Simulation summary

CaBi2 in Cmcm, orthorhombic by r2SCAN+rVV10 => net magnetic moment μ 0.00 Bohr magnetons per atom
CoTiO3 (cobalt metatitanate) in R-3, rhombohedral by r2SCAN+rVV10 => maximum on-site magnetic moment 2.52 Bohr magnetons, volume magnetization μ_0M 0.00 T, energetic preference for ferromagnetism over the lowest-lying alternative ordering -6 meV per magnetic atom [experiment: ordered moment = 3.08 μB (for Co, at 1.5 K, by neutron diffraction, on a powder)]
CrGeO4 in I41md, tetragonal by r2SCAN+U, quasi-harmonic to first order => orientation-averaged CLTE at 300 K calculated with r²SCAN+U 5.8 ppm/°C, mean linear thermal expansion coefficient from 300 to 1000 K calculated with r2SCAN+U 7.7 ppm/°C, r2SCAN+U Grüneisen parameter γ at 300 K 1.367, thermal pressure coefficient (∂P/∂T)_V at 300 K (r2SCAN+U) 4.21 MPa/K
Cu2MgSiTeS3 in Cm, monoclinic by DFT (r2SCAN) => BTE-calculated LTC along the a axis at 300 K using r2SCAN 4.70 W/mK, phonon thermal conductivity along b at 300 K from r²SCAN Boltzmann transport calculations 4.69 W/mK, c-axis lattice thermal conductivity at 300 K from the Boltzmann transport equation with r2SCAN 4.41 W/mK, cutoff MFP giving half of the total lattice thermal conductivity at 300 K by the BTE with the r2SCAN meta-GGA 110.8 nm, Tr(κ_L)/3 of the isotopically pure material at 300 K (BTE, r2SCAN functional) 4.52 W/mK, proportion of the scattering of heat-conducting phonons due to four-phonon processes at 300 K with the r²SCAN meta-GGA 12.7 %
ZrSnSe4 in Imm2, orthorhombic by strained cells' levels (r2SCAN, without spin-orbit coupling) => CBM deformation potential E_def 2.9 eV
Fe5Co6Al in Immm, (100) surface by DFT (r2SCAN) => WF 4.87 eV
CuMgGaTe3 in C2221, orthorhombic, temperature: 300 by r2SCAN+rVV10 => max. principal κ_L (300 K, BTE, r2SCAN) 8.28 W/mK, Tr(κ_L)/3 of the isotopically pure material at 300 K (BTE, r2SCAN functional) 7.16 W/mK, four-phonon contribution to the total scattering rate of heat-carrying phonons at 300 K (dispersion-corrected r2SCAN) 16.3 %, cutoff MFP giving half of the total lattice thermal conductivity at 300 K by the BTE with the r2SCAN meta-GGA 136.2 nm, BTE-calculated LTC along the a axis at 300 K using r2SCAN 7.85 W/mK, phonon thermal conductivity along b at 300 K from r²SCAN Boltzmann transport calculations 4.91 W/mK
Y4BiTe7 in P-4m2 by r2SCAN+rVV10 => B_0 64 GPa